With PET-MAD-S 1.6 (machine-learned potential), we obtain for tetragonal ordered Ge0.75Si0.25 in #115 (-3% biaxial strain in (100), no Poisson relaxation) a lowest optical phonon frequency at Γ (imaginary shown as negative) of 86.15 cm⁻¹.
With GGA-PBEsol, we obtain for trigonal CGeSi2 in #156 a D(E) averaged from about 0.2 eV below to about 0.2 eV above EF of 0.262 states/eV per atom.
Calculations on rhombohedral IGZO (InGaZnO4) in #160 with GGA-PBEsol yield a conduction-band effective mass of 0.19 mₑ. In experiments on InGaZnO4 (amorphous), the electron mass is 0.34 m_e.
With GGA-PBE, we obtain for HfZrO4 in P-4m2 (remark: doubtful) a lowest optical phonon frequency at Γ (imaginary shown as negative) of 54.33 cm⁻¹.
With RPBE, we obtain for delta′-niobium nitride (remark: doubtful: it includes the strain energy of another functional's geometry) a ΔHf of -0.83 eV/atom. In experiments on NbN (hexagonal), the formation enthalpy is -55.9 kcal/mol (298 K).
With SevenNet-l3i5 (machine-learned potential), we obtain for mu-Nb6Fe7 in R-3m a cell volume per atom of 14.2 Å3/atom.
With GGA-PBEsol, we obtain for orthorhombic aluminum niobate (AlNbO4) in #60 (+2.4% biaxial strain in (001), no Poisson relaxation) a direction-averaged hole mass mh (harmonic mean) of 1.491 mₑ, a total energy per atom referenced to zero strain of 18.91 meV per atom and a ⟨σ∥⟩ (tension positive) of 11.95 GPa.
Calculations on FePtNi6 in P4/mmm (+4.5% biaxial strain in the (001) plane, other dimensions held) with GGA-PBEsol yield a D(E) averaged from about 0.2 eV below to about 0.2 eV above EF of 1.348 states/eV per atom, a spin polarization near the Fermi level of -68.48 %, a max. atomic spin moment ms of 2.911 Bohr magnetons, a total energy per atom referenced to zero strain of 60.70 meV per atom and a ⟨σ∥⟩ (tension positive) of 17.48 GPa.
Calculations on ceria (CeO2) in #225 with SCAN (remark: doubtful; without LO-TO splitting) yield a top zone-centre optical mode of 427 cm⁻¹. As measured, it has a highest zone-centre phonon of 465 cm⁻¹ (fluorite).
With MACE-MPA-0 (machine-learned potential), we obtain for LaNdO3 in P3m1 a bulk modulus K of 117 GPa.
With GGA-PBEsol, we obtain for trigonal ordered Hg0.25Zn0.75S in #156 a conduction-band effective mass of 0.12 mₑ.
Calculations on GaScAl2O6 in Pmma (Pmma order with 33% unlike pairs) with rSCAN (remark: doubtful: it includes the strain energy of another functional's geometry) yield a ΔHf of -3.08 eV/atom.
With GGA-PBE, we obtain for ScN in F-43m (on the lattice of InN) a total (electronic + ionic) dielectric constant of 15.2. Experiment gives ScN (Fm-3m) a static permittivity of 29.5 (film, spectroscopic ellipsometry).
Calculations on InGa4P5 in I-4m2 with revPBE+D3(BJ) yield a direction-averaged hole mass mh (harmonic mean) of 0.218 mₑ.
With GGA-PBE, we obtain for Cu3Au-type MnZn3 (fixed VZn3 cell) an average nearest-neighbor distance of 2.700 Å and a mean Mn-site bond distance (CN = 12) of 2.700 Å.
Calculations on trigonal Al2C4Ta3Ti3 in #164 with GGA-PBEsol yield a calculated density of 8.550 g/cc, an average nearest-neighbor distance of 2.247 Å, a lattice constant a of 3.080 Å, a cell length c of 18.64 Å and a mean first-shell distance ⟨R⟩ for the Ta site of 2.180 Å.